Calculated properties

Calculations on CaMg2Hg2 (space group I4/mmm, No. 139) with r²SCAN+rVV10 yield a calculated band gap of 0.00 eV. With DFT-LDA, we obtain for Ag2ZnPbTe4 (space group I-42m, No. 121) an electronic density of states near the Fermi level (within about 0.2 eV) of 0.386 states/eV per atom. With r2SCAN meta-GGA, we obtain for Cd2Zn2S3Se (space group R3m, No. 160) a harmonic mean of the directional hole effective masses of 0.370 m0. Calculations on Sc3GaN4 (space group Cmmm) (-1% biaxial strain in the (010) plane) with SOGGA yield a strain energy per atom of 2.976 meV atom⁻¹ and a mean in-plane stress σ∥ (positive = tensile) of -4.396 GPa. With PBEsol+U, we obtain for KSmSe2 (space group R-3m, No. 166) (at 0.5 GPa) a net magnetization of 1.27 Bohr magnetons per atom. With DD-r²SCANH, we obtain for vacancy-ordered double perovskite Rb2TeBr6 (space group Fm-3m) a calculated band gap of 3.54 eV. Measurements on Rb2TeBr6 (Fm-3m) find an optical gap of 2.0 eV (300 K, diffuse reflectance). Calculations on SrLa2TiO6 (space group R-3) with DFT-LDA yield a calculated band gap of 3.05 eV. Calculations on Sn2GeSi2 (space group R-3m, No. 166) (+0.8% biaxial strain in the (0001) plane) with DFT (PBEsol) (remark: without LO-TO splitting) yield a highest optical phonon frequency at Γ of 385 1/cm. Calculations on Cd4SSe2Te (space group Amm2, No. 38) with DFT-LDA yield a polycrystalline shear modulus in the Voigt-Reuss-Hill approximation of 15.79 GPa, an E_Hill of 43.17 GPa, a Voigt-Reuss-Hill Poisson ratio ν_VRH of 0.367, a longitudinal acoustic velocity (polycrystalline average) of 3.643 km s⁻¹, a shear sound speed (polycrystalline) of 1.671 km s⁻¹ and a Debye temperature from elastic constants of 184.2 K. Calculations on GaIn2BAs4 (space group P3m1, No. 156) with DFT (PBEsol) yield a polycrystalline shear modulus in the Voigt-Reuss-Hill approximation of 30.17 GPa, an E_Hill of 78.51 GPa, an elastic tensor component C11 of 97.66 GPa, an elastic tensor component C12 of 47.90 GPa, an elastic tensor component C13 of 36.64 GPa and an elastic tensor component C33 of 164.4 GPa. Calculations on K2Au2ICl3 (space group Cm, No. 8) with r2SCAN meta-GGA yield a calculated band gap of 3.42 eV. With SCAN+rVV10, we obtain for KRbRuS2Cl4 (space group I-4m2, No. 119) a harmonic mean of the directional hole effective masses of 0.956 m0.